DFT results

We ran PET-OMat-S (machine-learned potential) on Re$_{Mn}$ in V$_2$MoMn [P4/mmm, no. 123] (substituted fraction x = 1/8) and found that its ΔE$_{sub}$ is -0.37 eV. We ran HISS on lutetium(III) oxide [R-3c, no. 167] and found that its computed band gap is 6.70 eV. In experiments on Lu2O3 (Ia-3), the band gap is 5.5 eV. When the (001) Ta$_2$WGe$_3$Si$_3$ surface [C2, no. 5] (slab thickness = 6.6 Å) is calculated with r2SCAN+D3(BJ), the mean density of states in a window of roughly ±0.2 eV centred on E$_F$ is 0.654 states/eV per atom. When HfTi$_2$SiO$_8$ [Cmmm, no. 65] is calculated with DFT (r2SCAN), the computed band gap is 2.18 eV. When FeCoPd$_2$AsP [I2$_1$2$_1$2$_1$, no. 24] is calculated with DFT (r2SCAN), the B$_0$ is 176 GPa. When In$_2$Ga$_3$AlP$_4$Sb$_2$ [Cm, no. 8] is calculated with DFT (r2SCAN), the cell volume per atom is 24.8 A^3/atom. When neutral Ta$_{Cr}$ in Ta$_4$MoCr [P4/mmm, no. 123] (24-atom host supercell) is calculated with OFR2, the mean density of states in a window of roughly ±0.4 eV centred on E$_F$ is 1.043 states/eV per atom. We ran DFT (PBEsol) on a (111) film of DyAl3 (about 7 Å thick, with Sc for the outermost Dy) (remark: doubtful) and found that its spin polarization around the Fermi energy is -45.92 %. We ran TM on Mn$_{Fe}$ (site 2 of 2) in angelellite (Fe$_4$As$_2$O$_{11}$) (substituted fraction x = 1/8) (remark: not the ground state) and found that its computed gap between the highest occupied and lowest unoccupied levels is 0.182 eV. We ran HSE12 on Cu$_2$ZnSnSSe$_3$ [P1, no. 1] (remark: doubtful) and found that its computed widest band gap in the vicinity of the Fermi level is 1.316 eV. Experiment gives Cu2ZnSn(S0.25Se0.75)4 (alloy, kesterite, I-4) an optical gap of 1.1 eV (film, solar cell absorber, S/(S+Se) ratio by EDS, external quantum efficiency). When V$_2$W [Fd-3m, no. 227] is calculated with DFT (PBEsol), the lattice constant a is 6.921 Å. When Al substituting for In (site 1 of 3) in In3Ga2P5 [Cm] (1 in 9) is calculated with hybrid DFT (HSE06), the computed widest band gap in the vicinity of the Fermi level is 1.933 eV and the computed gap between the highest occupied and lowest unoccupied levels is 1.933 eV. We ran HSE06+D3(BJ) on Ga$_{Sn}$ in Hf$_3$Sn$_2$S$_2$Se$_8$ [P-3m1, no. 164] (substituted fraction x = 1/6) (remark: doubtful: the run may have ended in a false, metastable or unconverged electronic or spin state) and found that its computed widest band gap in the vicinity of the Fermi level is 0.617 eV, its computed gap between the highest occupied and lowest unoccupied levels is 0.000 eV, its total spin moment per cell is 0.000 Bohr magnetons and its maximum atom-resolved spin moment is 0.080 Bohr magnetons. We ran r2SCAN+D3(BJ)-ATM on the (11-20) ScSH surface [P-6m2, no. 187] (slab thickness = 6.9 Å) and found that its surface energy σ is 1.39 J m-2. We ran hybrid DFT (HSE06) on Ge$_{B}$ in Ca$_3$BSbO$_3$ [P6$_3$/mmc, no. 194] (substituted fraction x = 1/6) and found that its lattice constant a is 5.189 Å, its cell parameter along the c axis is 12.77 Å, its ⟨d$_{NN}$⟩ (dopant site, 3-fold coordination) is 1.805 Å and its per-atom volume change ΔV/V$_0$ is 1.788 %. We ran vdW-DF-cx on rutile iridium dioxide and found that its mean density of states in a window of roughly ±0.4 eV centred on E$_F$ is 0.473 states/eV per atom. We ran DFT (PBEsol) on the (11-20) Nb$_3$VGa$_2$C$_2$ surface [P3m1, no. 156] (slab thickness = 4.6 Å) and found that its mean density of states in a window of roughly ±0.2 eV centred on E$_F$ is 0.563 states/eV per atom. When Ta$_{Ti}$ (next to 6 Ge, 4 Si, 2 Ti and 2 W) in Ti$_3$WGe$_4$Si$_4$ [P2, no. 3] (substituted fraction x = 1/6) is calculated with DFT (PBEsol), the mean density of states in a window of roughly ±0.4 eV centred on E$_F$ is 0.398 states/eV per atom. When neutral antisite vanadium on the Ti sublattice in BaTiV$_2$O$_8$ [C2/m, no. 12] (48-atom host supercell) is calculated with hybrid DFT (HSE06) (remark: doubtful), the computed widest band gap in the vicinity of the Fermi level is 2.691 eV. We ran DFT (PBEsol) on Hf$_5$Fe$_4$Ga [P4/mmm, no. 123] and found that its mean density of states in a window of roughly ±0.2 eV centred on E$_F$ is 0.541 states/eV per atom, its G$_{Hill}$ is 63.54 GPa, its Hill-averaged Young's modulus is 169.1 GPa, its single-crystal elastic constant C11 is 269.4 GPa, its single-crystal elastic constant C12 is 95.27 GPa and its single-crystal elastic constant C13 is 136.9 GPa. We ran PET-MAD-S 1.6 (machine-learned potential) on Ta3Nb3B8 [P-1] and found that its G$_{Hill}$ is 193.7 GPa, its Hill-averaged Young's modulus is 453.4 GPa, its ω$_{max}$(Γ) of the simulation cell is 752.1 cm⁻¹, its excess enthalpy over a mechanical mixture of Immm Ta$_3$B$_4$ and Immm Nb$_3$B$_4$ is 1.436 meV per atom, its ν$_H$ is 0.170 and its polycrystalline longitudinal sound velocity is 6.861 km s⁻¹. We ran DFT (r2SCAN) on Bi$_{Ni}$ (site 1 of 2) in kagome-staircase nickel orthovanadate (substituted fraction x = 1/6) and found that its computed widest band gap in the vicinity of the Fermi level is 1.764 eV and its computed gap between the highest occupied and lowest unoccupied levels is 0.000 eV. Experiment gives undoped Ni3V2O8 (Kagome staircase, commensurate antiferromagnetic state, Cmce) a band gap of 2.35 eV (single crystal, 1.6 K, optical absorption). When neutral V$_{Al}$ (site 1 of 3) in Sr$_2$Zn$_3$Al$_4$Si [P-4m2, no. 115] (30-atom supercell, referenced to the pure elements) is calculated with hybrid DFT (HSE06) (remark: doubtful: it includes the strain energy of another functional's geometry), the E$_{form}$ is 1.69 eV. We ran r2SCAN+SOC on neutral V$_{Pd}$ (next to 4 Au and 8 Pd) in PtPd$_6$Au [P4/mmm, no. 123] (32-atom supercell, referenced to the pure elements) (remark: doubtful: it includes the strain energy of another functional's geometry) and found that its E$_{form}$ is 1.05 eV.